Formula	Symmetry	Case	Method	Remark	Result	lab value
Pb2AlBiO6	Fm-3m	at 12 GPa	GLLB-SC	doubtful: the differences between the cells may be largely numerical noise or rounding	hole effective mass (harmonic mean over directions) 0.684 m0	-
LuYO3	P3m1	-	PBEsol	-	hole effective mass (harmonic mean over directions) 0.800 m0; G_Hill 50.10 GPa; modulus of elasticity (Hill average) 136.0 GPa; elastic modulus C11 272.3 GPa; elastic modulus C12 159.7 GPa	-
ordered Ga0.5Al1.5O3	Cm	-	PBEsol	-	hole effective mass (harmonic mean over directions) 3.402 m0	-
CaMg2Bi2	P-3m1	+1.5% strain applied along the [0001] axis	r2SCAN	-	hole effective mass (harmonic mean over directions) 0.156 m0; strain energy 1.234 meV per atom; σ (uniaxial, tension positive) 0.905 GPa	unstrained CaMg2Bi2 (P-3m1): hole mass = 0.46 m_e (single crystal, density-of-states mass from room-temperature Seebeck and Hall data)